{"compound": "RuP₄H₄", "space_group": "C2/m", "method": "r2SCAN", "V/N [Å³ per atom]": 11.8}
{"compound": "VF₃", "space_group": "Imma", "method": "r2SCAN", "V/N [Å³ per atom]": 14.5, "measured": "VF3 (R-3c): volume 12.95 Å³/atom (diffraction)"}
{"compound": "ordered Sn₀.₁Ge₀.₈Si₀.₁", "space_group": "Cm", "method": "r2SCAN", "V/N [Å³ per atom]": 23.6}
{"compound": "AlOI", "space_group": "Pca2₁", "method": "r²SCAN+rVV10", "V/N [Å³ per atom]": 22.6}
{"compound": "Y2NiAl", "space_group": "Amm2", "method": "r2SCAN", "V/N [Å³ per atom]": 22.8}
{"compound": "Y₅P₄", "space_group": "I4/m", "method": "r2SCAN", "V/N [Å³ per atom]": 24.8}
{"compound": "FeAlO₂F₂", "space_group": "I4₁md", "method": "r²SCAN+rVV10", "V/N [Å³ per atom]": 10.1}
{"compound": "Mg₂In₂Pb", "space_group": "I4/mmm", "method": "r2SCAN", "V/N [Å³ per atom]": 24.7}
{"compound": "LuHS2", "space_group": "Cmc21", "method": "r²SCAN+rVV10", "V/N [Å³ per atom]": 21.7}
{"compound": "V₂O₃", "space_group": "Ibca", "method": "r2SCAN", "V/N [Å³ per atom]": 10.3, "measured": "V2O3 (R-3c): volume 9.86 Å³/atom (diffraction)"}
{"compound": "FeTh₄I₄", "space_group": "C2/m", "method": "r²SCAN+rVV10", "V/N [Å³ per atom]": 35.6}
{"compound": "TbCu₃S₃", "space_group": "R3̄", "method": "HSE06", "V/N [Å³ per atom]": 17.9}